When Cs4Na2SbP [P-6m2, no. 187] is calculated with HSE06, the E_f is -0.3 eV per atom.
When MgCdGe [F-43m, no. 216] is calculated with HISS, the average volume per atom is 22 Å^3/atom.
We ran r2SCAN on AgBiTe [C2/c] and found that its Voigt–Reuss–Hill shear modulus is 14.09 GPa, its E_VRH is 35.29 GPa, its VRH Poisson's ratio is 0.253, its polycrystalline longitudinal elastic wave velocity v_l is 2.294 km s⁻¹ and its speed of sound (shear waves, polycrystal) is 1.320 km s⁻¹.
When Pu2InSi [P4/mmm, no. 123] is calculated with r2SCAN (remark: not the ground state; doubtful), the bulk modulus B_0 is 63 GPa.
We ran PBEsol on MnF3 [Pm-3m, no. 221] and found that its calculated E_gap is 0.0 eV.
When InCr4NiSe8 [F-43m, no. 216] (+2.25% strain applied along the [001] axis) is calculated with r2SCAN (remark: doubtful: the run may have ended in a false, metastable or unconverged electronic or spin state), the mean density of states in a window of roughly ±0.4 eV centred on E_F is 0.276 states/eV per atom and the energy difference ΔE with respect to the unstrained lattice is -0.450 meV/atom.
We ran SCAN on PbPtO4 [I41md, no. 109] and found that its electron effective mass is 0.34 m₀.
When Mo3Au2 [I4/mmm, no. 139] (lattice fixed to that of Nb3Au2) is calculated with PET-MAD-S 1.6 (machine-learned potential), the Voigt–Reuss–Hill shear modulus is 48.23 GPa, the E_VRH is 128.3 GPa, the elastic stiffness c11 is 167.2 GPa, the elastic stiffness c12 is 114.6 GPa, the elastic stiffness c13 is 102.6 GPa and the elastic stiffness c33 is 163.2 GPa.
We ran PET-OMat-S+D3(BJ) (machine-learned potential) on C6H10INO2 [P-1] (at 8 GPa) and found that its average volume per atom is 7 Å^3/atom. Experimentally, C6H10INO2 (P-1) at ambient pressure has a volume of 10.57 Å³/atom (293 K, diffraction).
When WNi5Al4 [P4/mmm, no. 123] (-3% biaxial strain parallel to (001)) is calculated with r2SCAN, the calculated E_gap is 0.0 eV.
We ran r2SCAN on FePtPdCu [F-43m, no. 216] and found that its cell parameter a is 6.017 Å, its mass per unit volume is 12.84 g/cm³ and its average nearest-neighbor distance ⟨d_NN⟩ is 2.605 Å.
We ran rSCAN on RbCuScF6 [P312, no. 149] (remark: doubtful: the average over energy may be far from the value at the Fermi level itself, and can even change the other way) and found that its mean density of states in a window of roughly ±0.2 eV centred on E_F is 0.618 states/eV per atom.
When Au2Ga2S3Se [R3m, no. 160] is calculated with r2SCAN+D3(BJ), the calculated E_gap is 0.0 eV.
We ran r2SCAN on Y5P [R-3m, no. 166] and found that its mean density of states in a window of roughly ±0.2 eV centred on E_F is 1.236 states/eV per atom, its Voigt–Reuss–Hill shear modulus is 20.85 GPa, its E_VRH is 53.87 GPa, its elastic stiffness c11 is 81.84 GPa, its elastic stiffness c12 is 31.97 GPa and its elastic stiffness c13 is 20.42 GPa.
We ran r2SCAN on beta-Al2TiO5 [Cmcm, no. 63] (+1.2% biaxial strain parallel to (001)) and found that its longest O bond length in the first coordination shell is 2.125 Å and its relative change in the (001) interplanar spacing is -0.926 %.
When Zr3Co2Cu [P4/mmm] is calculated with optB88-vdW, the calculated E_gap is 0.0 eV.
When Ba4N2S [Fd-3m, no. 227] is calculated with PBEsol, the average volume per atom is 30 Å^3/atom.
We ran PBEsol+DMFT on Fe5Ni6Si [C2/m, no. 12] and found that its largest long-lived d-shell local moment in the paramagnetic state is 2.179 μB and its highest instantaneous on-site magnetic moment of the d electrons is 2.553 μB.
We ran r2SCAN on Fe3Sn2 [R-3m] (+3% uniaxial strain along [0001], other dimensions held) and found that its calculated E_gap is 0.0 eV.
We ran r2SCAN on beta-BiI (remark: doubtful: it includes the strain energy of another functional's geometry) and found that its E_f is -0.5 eV per atom. Measurements on it find a formation enthalpy of -13.33 kcal/mol, or -0.289 eV/atom (298 K).
We ran r2SCAN on BeHg3S4 [I-42m, no. 121] and found that its harmonic mean of the directional hole effective masses is 0.237 m₀.
When PdGe2 [Cmce, no. 64] is calculated with vdW-DF2 (remark: doubtful: it includes the strain energy of another functional's geometry), the E_f is 0.1 eV per atom.
We ran PBEsol on YAu4Ga [Cmmm] (on the lattice of YCu4Ga) and found that its calculated E_gap is 0.0 eV.
When Ba4CdO5 [I4/m, no. 87] (lattice fixed to that of Ba4SrO5) is calculated with PBEsol, the calculated E_gap is 1.8 eV.
We ran r2SCAN on Y2O3 [Pbca] and found that its mass per unit volume is 5.243 g/cm³, its average nearest-neighbor distance ⟨d_NN⟩ is 2.233 Å, its cell parameter a is 5.775 Å, its cell length b is 5.945 Å, its unit cell dimension c is 16.66 Å and its ⟨d⟩ from the Y site to its 6 NNs is 2.295 Å. Experimentally, Y2O3 (bcc, Ia-3) has a density of 5.03 g/cm³.
When Hg3Zn5S5Se3 [P3m1, no. 156] (+0.5% biaxial strain parallel to (0001)) is calculated with r2SCAN, the average volume per atom is 23 Å^3/atom.
We ran HISS on Pt6Ag2Zn [Fmmm, no. 69] (+3.6% (001) biaxial strain, out-of-plane dimension fixed) and found that its mean density of states in a window of roughly ±0.2 eV centred on E_F is 0.455 states/eV per atom, its energy difference ΔE with respect to the unstrained lattice is 51.09 meV/atom and its average in-plane stress (tensile positive) is 13.30 GPa.
We ran WC+SOC on HfZrNi2Au [Cmmm] and found that its mean density of states in a window of roughly ±0.2 eV centred on E_F is 0.588 states/eV per atom.
When WIr2Co [I4/mmm, no. 139] is calculated with HSE06, the E_f is -0.3 eV per atom.
When ScPbSe3 [Cmc21] is calculated with rev-vdW-DF2, the E_f is -0.9 eV per atom.
When Ta5Ru [C2/m] (-1.5% biaxial strain in the (001) plane, other dimensions held) is calculated with MACE-MPA-0 (machine-learned potential), the energy difference ΔE with respect to the unstrained lattice is 15.04 meV/atom and the average in-plane stress (tensile positive) is -9.680 GPa.
We ran AM05 on RuPd2Pt6 [Immm, no. 71] and found that its spin polarisation of the electronic states near the Fermi level is 0.87 %.